DFT results

Ga2AlSb2As (Imm2); PBEsol; orientationally averaged effective hole mass (harmonic average): 0.090 m_e; G_H: 33.85 GPa; Young's modulus E in the Hill approximation: 85.08 GPa; ν (Hill average): 0.257; Vickers hardness predicted by an empirical model: 5.112 GPa
BaSrHf3Se8 (Cm), on the lattice of BaSrHf3S8; HLE17; calculated bandgap: 1.33 eV
HfPbGe2O8 (Cmmm); PBEsol; m_e*: 0.23 m_e
SrCaNi2Zn (Imm2); r2SCAN+rVV10; density of states within about 0.2 eV of the Fermi energy: 0.519 states/eV per atom
CuPd2Sn (Fm-3m); r2SCAN; enthalpy of formation: -0.39 eV per atom
ZnAl2SnAs4 (I-42m); PET-OMAD-S (machine-learned potential); min. optical phonon freq. at Γ (imag. as negative): 72.37 cm⁻¹
ε-Ag3Sn, +1.5% uniaxial strain along [010]; r2SCAN; volume: 18.9 A^3/atom [observed: unstrained Ag3Sn (Pmmn): volume = 18.49 Å³/atom (diffraction)]
Zr3NiO (Cmcm), +1.5% biaxial strain in the (010) plane; PBEsol (remark: without LO-TO splitting); highest optical phonon frequency at Γ: 424 cm⁻¹
ordered Cs1.5Rb0.5AuBi (Pm); PBEsol+D3(BJ) (remark: doubtful: it relaxed to a cell whose proportions differ from the given one's by over 8%); orientationally averaged effective hole mass (harmonic average): 1.793 m_e
ZnHfS2O (Cc); vdW-DF3-opt2 (remark: doubtful); m_e*: 0.69 m_e
PbGe3Si8 (P3m1); HSE06; density of states within about 0.4 eV of the Fermi energy: 0.068 states/eV per atom
Pb3GeTe8 (P422); PET-MAD-S 1.6 (machine-learned potential); Γ-point frequency of the computational cell's topmost phonon branch: 168.5 cm⁻¹
TaNb2N (Cmmm), on the lattice of TaCr2N; AM05; density of states within about 0.2 eV of the Fermi energy: 0.521 states/eV per atom; Fermi-surface average of v_F: 5.054 10⁵ m/s
SrPd5 (P6/mmm); HSE06; volume: 18.8 A^3/atom [observed: volume = 18.66 Å³/atom (diffraction)]
Ag2CdGeSe3Te (Cm); r2SCAN; volume: 27.8 A^3/atom
CsTlTe (P3m1); SevenNet-0 (machine-learned potential) (remark: doubtful: it relaxed to a cell whose proportions differ from the given one's by over 8%); K_0: 13 GPa